DFT results

Compound; Symmetry; Case; Theory; Remark; Volume [Å³/atom]; lab value
CdxGe1−xSe (x = 0.636); #186; random solid solution; r²SCAN+rVV10; The cell didn't keep the structure that is given, since its atoms moved up to 2.4 Å from their sites, so its values are those of a distorted form; 27; -
CaV2O4; #11; -; r²SCAN+U; -; 12; CaV2O4 (Pnma): volume 10.54 Å³/atom (diffraction)
Hf2InN; #194; -; r²SCAN; -; 17; -
perovskite-type EuRh3B; -; -; r²SCAN; -; 15; volume 14.69 Å³/atom (diffraction)
RbNpBr6; #12; -; r²SCAN+rVV10; -; 36; -
La(CuxRh1−x)2Si2 (x = 0.75); #139; random solid solution; r²SCAN; -; 17; -
CAs2O5; #1; -; r²SCAN+rVV10; -; 14; -
ZnxFe1−xV2O4 (x = 0.25); #88; random solid solution; r²SCAN+U; -; 11; -